ZrRhPtAu (Pmmm) | RPA@r2SCAN | ΔH_f -0.8 eV per atom
Mg₄PtPdGe₂ (P-6m2) | hybrid DFT (HSE06) | ΔH_f -0.6 eV per atom
BaPdO3 (P63/mmc) | LAK | ΔH_f -1.7 eV per atom
PtCuPS2 (Cmc21) | PET-OMat-S (machine-learned potential) | ΔH_f -0.4 eV per atom
In4AuSb5 (R3m) | PET-OMat-S (machine-learned potential) | ΔH_f 0.0 eV per atom
ordered Hf₀.₅Zr₀.₅Cu (P4mm) | r2SCAN+SOC | ΔH_f -0.1 eV per atom
MgSc2SeS2Te (P1) | DFT-PBEsol | ΔH_f -1.3 eV per atom
ordered Zn₀.₂₅Hg₀.₇₅Te (P-43m) | AM05 | ΔH_f -0.2 eV per atom
Ba₄Hf₃SnO₁₂ (P4/mmm) | DFT-PBEsol | ΔH_f -3.2 eV per atom
ordered Hg₀.₅Zn₀.₅Se₀.₇₅Te₀.₂₅ (Cm) | optPBE-vdW (remark: doubtful: it includes the strain energy of another functional's geometry) | ΔH_f -0.3 eV per atom
ordered In₀.₄Al₀.₆As₀.₈Sb₀.₂ (Cm) | hybrid DFT (HSE06) | ΔH_f -0.4 eV per atom
V₃Si (P4/mmm) | AM05 | ΔH_f -0.4 eV per atom; vs measured: V3Si (Pm-3n): formation enthalpy = -186 kJ/mol
ScZrCu₆ (P4/mmm) | optB88-vdW (remark: doubtful: it includes the strain energy of another functional's geometry) | ΔH_f 0.0 eV per atom
LiCuSc₂Se₄ (I-42m) | SevenNet-0 (machine-learned potential) | ΔH_f -1.2 eV per atom
Rh₂PtIn (P4/mmm) | DFT (LDA) (remark: doubtful: it includes the strain energy of another functional's geometry) | ΔH_f -0.2 eV per atom
HfTaAlC (P-6m2) | DFT-PBEsol | ΔH_f -0.7 eV per atom
LaCuO₂ (P6₃/mmc) | DFT-PBEsol | ΔH_f -2.3 eV per atom
Co₃AsTe₄ (I-42m) | DFT-PBEsol | ΔH_f 0.2 eV per atom
BeZn₃Se₃Te (Pmm2) | DFT (r2SCAN) | ΔH_f -0.7 eV per atom
AuPdIn (C2/m) | DFT (r2SCAN) | ΔH_f -0.4 eV per atom
SbInO₃ (Pna2₁) | DFT-PBEsol | ΔH_f -1.4 eV per atom
AgHg₂InSe₂S₂ (Cm) | TPSS (remark: doubtful: it includes the strain energy of another functional's geometry) | ΔH_f -0.2 eV per atom
Zr₂CoGe (P2₁/m) | MS0 | ΔH_f -0.7 eV per atom
KBa₂AgBr₆ (R3) | MACE-MPA-0 (machine-learned potential) | ΔH_f -1.9 eV per atom
CdHgMg₅S₇ (R3m) | optB88-vdW (remark: doubtful: it includes the strain energy of another functional's geometry) | ΔH_f -1.3 eV per atom
CaMgPtGe2 (I-4m2) | hybrid DFT (HSE06) | ΔH_f -0.7 eV per atom
CuSi₂P₃ (Imm2) | PET-OMAD-S (machine-learned potential) | ΔH_f -0.2 eV per atom
ordered GaP₀.₈As₀.₂ (Imm2) | revTPSS (remark: doubtful: it includes the strain energy of another functional's geometry) | ΔH_f -0.4 eV per atom
Y₂Co₂Cu (Immm) | PET-OMat-S (machine-learned potential) | ΔH_f -0.2 eV per atom
Ga₄AlNSb₄ (R3m) | SevenNet-0 (machine-learned potential) | ΔH_f 0.0 eV per atom
Ba₄PC (P2/m) | BEEF-vdW | ΔH_f -0.2 eV per atom
W2Ta2Si7Ge (I4mm) | MS-PBEl | ΔH_f -0.3 eV per atom